{"compound": "orthorhombic PdRuSi2", "space_group": "Pmc21, orthorhombic", "method": "r2SCAN", "calculated bandgap [eV]": 0.0}
{"compound": "rhombohedral ordered Cd0.125Zn0.875Te", "space_group": "R3m, rhombohedral", "system": "(0001) plane strained biaxially by +2%", "method": "PBE+D4", "calculated bandgap [eV]": 0.9}
{"compound": "tetragonal strontium magnesium fluoride", "space_group": "P4/mmm, tetragonal", "method": "SCAN", "calculated smallest direct gap [eV]": 6.399}
{"compound": "tetragonal ordered TiW0.5Mo0.5Al6", "space_group": "P4/mmm, tetragonal", "method": "EAM (force field)", "remark": "doubtful: it relaxed to a cell whose proportions differ from the given one's by over 8%", "GH [GPa]": 22.93, "VRH Young's modulus [GPa]": 61.50, "elastic tensor component C11 [GPa]": 88.83, "elastic tensor component C12 [GPa]": 58.16, "elastic tensor component C13 [GPa]": 52.39, "elastic tensor component C33 [GPa]": 78.75}
{"compound": "rhombohedral lead metaniobate", "space_group": "R3, rhombohedral", "system": "(0001) plane strained biaxially by +1%", "method": "PBEsol", "remark": "doubtful", "conduction-band effective mass [m0]": 3.91}
{"compound": "BaTiSi3O9", "space_group": "P-6c2", "system": "+1% biaxial strain in the (10-10) plane", "method": "r2SCAN", "average volume per atom [Å3/atom]": 14, "expt.": "unstrained BaTiSi3O9 (P-6c2): volume = 13.31 Å³/atom (diffraction)"}
{"compound": "rock-salt HfN", "space_group": "Fm-3m", "system": "-1% uniaxial strain along [001]", "method": "SevenNet-0 (machine-learned potential)", "remark": "without LO-TO splitting", "highest optical phonon frequency at Γ [cm-1]": 364}
{"compound": "cubic MnPd", "space_group": "Pm-3m, cubic", "method": "LDA", "remark": "not the ground state", "average volume per atom [Å3/atom]": 14, "expt.": "volume = 15.63 Å³/atom (diffraction)"}
{"compound": "orthorhombic FeCoMnNi", "space_group": "Pmmm, orthorhombic", "method": "LDA (VWN)", "electronic DOS in a window of about ±0.2 eV centered on the Fermi energy [states/eV per atom]": 2.135, "maximum local spin moment [μB]": 0.000}
{"compound": "orthorhombic SnGe2N4", "space_group": "Imma, orthorhombic", "method": "r²SCAN+rVV10", "formation energy per atom [eV atom⁻¹]": 0.0}
{"compound": "tetragonal Ni2Co3Al3", "space_group": "P4mm, tetragonal", "method": "WC", "remark": "doubtful: it includes the strain energy of another functional's geometry", "formation energy per atom [eV atom⁻¹]": -0.2}
{"compound": "LiNbO3-type magnesium metasilicate", "system": "uniaxially strained by +3% along [0001]", "method": "PBE", "ΔE vs. the undeformed cell [meV atom⁻¹]": 7.562, "σ (uniaxial, tension positive) [GPa]": 9.581}